Calculated properties

Cu2CdSiSeS3 (space group Cm); an optimally tuned hybrid with spin-orbit coupling; theoretical energy band gap: 2.4 eV
WAg2Se4 (space group I-42m); an optimally tuned hybrid with spin-orbit coupling; theoretical energy band gap: 1.9 eV
SrAl2O4 (space group P21); G0W0 with spin-orbit coupling; theoretical energy band gap: 7.3 eV [experimental value: band gap 6.5 eV]
ordered CdTe0.8S0.2 (space group R3m); DFT (r2SCAN); theoretical energy band gap: 0.7 eV
Tb4Ni3Rh (space group Pmm2); DFT (r2SCAN) (remark: 4f levels left out); theoretical energy band gap: 0.0 eV
Magnéli phase V5O9; r2SCANh; theoretical energy band gap: 0.9 eV [experimental value: band gap 0.2 eV]
ZnCdMg2S4 (space group I-42m); DD-RSH-CAM with spin-orbit coupling; theoretical energy band gap: 4.3 eV
PuBr3-type DyCl3; hybrid DFT (HSE06) (remark: 4f levels left out); theoretical energy band gap: 4.8 eV
2H-GaAgO2; hybrid DFT (HSE06); theoretical energy band gap: 2.1 eV [experimental value: GaAgO2 (R-3m): optical gap 2.4 eV (powder, optical onset)]
Ga2Mg2SeS4 (space group P-3m1); evGW0; theoretical energy band gap: 2.4 eV
Na2O (space group Fm-3m); r2SCAN+U; theoretical energy band gap: 2.6 eV
CaGeSe2 (space group Pm); DFT (r2SCAN); theoretical energy band gap: 1.0 eV